Simulation summary

CsCl-type LiHg (Pm-3m, #221) | PBE+D3 | enthalpy of formation -0.4 eV atom⁻¹ [observed: formation enthalpy -20.8 kcal/mol]
layered perovskite Sr2MoO4, -1.6% biaxial strain in the (100) plane | GGA-PBEsol | DOS near EF (about ±0.2 eV) 0.367 states/eV per atom | strain energy 7.520 meV atom⁻¹ | avg. in-plane stress (+ = tension) -5.587 GPa
HfO2 (P3_121, #152), +3% shear strain between [11-20] and [1-100] | HSE06@PBE | calculated energy band gap 6.0 eV [observed: unstrained HfO2 (phase not stated): band gap 5.68 eV (approximate value)]
α-GaPO4, +2.4% biaxial strain in the (0001) plane, other dimensions held | DFT-LDA | calculated energy band gap 4.1 eV [observed: unstrained GaPO4 (P3121): band gap 7.1 eV]
MoNbN (P3m1, #156) | PET-OMat-S (machine-learned potential) | min. optical phonon freq. at Γ (imag. as negative) 133.5 cm^-1
Al4N3P (P3m1, #156) | rSCAN | DOS near EF (about ±0.2 eV) 0.044 states/eV per atom
MgNi3O4 (R-3m, #166) | GGA-PBEsol (remark: doubtful) | hole effective mass (harmonic mean over directions) 1.095 m₀
GeSSe, 2D sheet | SCAN (remark: without LO-TO splitting) | highest phonon wavenumber at q = 0 (without LO–TO splitting) 379 cm^-1